First-principles data

PBEsol run on PtNi4Cu5 (space group P4/mmm) (remark: without LO-TO splitting) finished: highest phonon wavenumber at q = 0 (without LO–TO splitting) = 274 cm-1
rev-vdW-DF2 run on 2H-lead(II) iodide (space group P-3m1), +3% biaxial strain in the (0001) plane finished: mean atomic volume = 44 Å³ per atom; vs observed: unstrained PbI2 (P-3m1): volume 41.79 Å³/atom (diffraction)
PBEsol run on PtPdNi2Si2Ge2 (space group Pm) finished: electronic DOS in a window of about ±0.2 eV centered on the Fermi energy = 0.350 states/eV per atom
r2SCAN+rVV10 run on lutetium oxychloride (space group P4/nmm) finished: me* = 0.85 m0
MACE-MPA-0 (machine-learned potential) run on Hf2GeSiO8 (space group I-4) (remark: without LO-TO splitting) finished: highest phonon wavenumber at q = 0 (without LO–TO splitting) = 805 cm-1
PET-MAD-S 1.6 (machine-learned potential) run on HfVSiGe (space group Pmm2), +3.6% biaxial strain in the (001) plane (remark: doubtful: it relaxed to a cell whose proportions differ from the given one's by over 8%) finished: mean atomic volume = 16 Å³ per atom
PET-OMat-S (machine-learned potential) run on Ir4GeSi (space group R-3m) finished: lowest optical phonon frequency at Γ (imaginary shown as negative) = 73.93 cm-1
PBEsol run on Ga3AlN4 (space group Pm), +3% shear strain between [010] and [001] finished: average nearest-neighbor distance = 1.916 Å, minimum distance from N to its nearest neighbors = 1.895 Å, distance from nitrogen to the furthest atom in its first coordination sphere = 1.961 Å